revTPSS gives NaLiBeGeSe4 in I-4 (under uniaxial strain of -0.5% in the [001] direction) a volume of 23 Å³ per atom.

HSE06 predicts that SrMnWO6 in P312 has a volume of 13 Å³ per atom.

rev-vdW-DF2 predicts that C2H3AgClN in P21/m has a volume of 13 Å³ per atom.

PBEsol predicts that titanium orthosilicate in Cmmm has a volume of 9 Å³ per atom.

PBEsol predicts that La2PAs in P4/mmm has a volume of 28 Å³ per atom.

PBEsol predicts that RhSnTe in P21/c (-3% biaxial strain in the (010) plane) has a volume of 21 Å³ per atom.

r2SCAN gives CsCdCoH6 in P312 a volume of 14 Å³ per atom.

MACE-MPA-0 (machine-learned potential) predicts that BaPb5 in P6/mmm has a volume of 34 Å³ per atom.

MACE-MPA-0 (machine-learned potential) gives MnIr5Al4 in P4/mmm a volume of 14 Å³ per atom.

PBE+U gives Co5BiO8 in R-3m a volume of 12 Å³ per atom.

r2SCAN gives AlCo2 in Fd-3m a volume of 12 Å³ per atom.

r2SCAN gives HfTi3Ge4 in Pmmm a volume of 17 Å³ per atom.

PET-MAD-S 1.6 (machine-learned potential) predicts that Hf2CS MAX phase has a volume of 15 Å³ per atom.

SevenNet-0 (machine-learned potential) gives CsVCl6 in C2/m a volume of 32 Å³ per atom.

r²SCAN+D3(BJ) gives C10H10Cl2CdN6O2 in P-1 (+2.4% biaxial strain in the (001) plane) a volume of 11 Å³ per atom.

r²SCAN+rVV10 predicts that Fe3SiTe2 in P63/mmc has a volume of 19 Å³ per atom.

PET-OMat-S (machine-learned potential) predicts that U2Ta in P6/mmm has a volume of 19 Å³ per atom.

PBEsol predicts that LiMnBiO in Pmma has a volume of 17 Å³ per atom.

HSE06 predicts that Mg2Zn3S2Se3 in Imm2 has a volume of 23 Å³ per atom.

HSE06 predicts that Zr5WZn2 in I4/mmm has a volume of 20 Å³ per atom.

HSE06 gives In3PBi2 in P4/mmm a volume of 26 Å³ per atom.

rVV10 predicts that C6H4F4Br2N2 in P-1 has a volume of 13 Å³ per atom.

PET-OMat-S (machine-learned potential) gives ReSTe in F-43m a volume of 22 Å³ per atom. In the lab, it shows a volume of 21.11 Å³/atom (296 K, diffraction).

PET-MAD-S 1.6 (machine-learned potential) predicts that Pb4GaTaO8 in Cmmm (under 4 GPa) has a volume of 14 Å³ per atom.

LDA gives Zr2GeAsTe2 in P-4m2 a volume of 21 Å³ per atom.

MACE-MPA-0 (machine-learned potential) gives Hf3Mn2Pd in P4/mmm a volume of 17 Å³ per atom.

PBEsol gives In4P2BiSb in Pm a volume of 30 Å³ per atom.

vdW-DF2 gives Sc2ZnSb4 in P-4m2 (biaxially strained by -0.8% in the (001) plane) a volume of 27 Å³ per atom.

SevenNet-0 (machine-learned potential) predicts that MnPt4Fe5 in P4/m has a volume of 13 Å³ per atom.

HSE06 gives Y4N2STeSe in P-1 (P-1 ordering, 80% unlike pairs) a volume of 23 Å³ per atom.

r2SCAN predicts that Sc2RuIr in Fm-3m has a volume of 16 Å³ per atom.

SevenNet-l3i5 (machine-learned potential) gives HfZr4C4As in I4/mmm a volume of 14 Å³ per atom.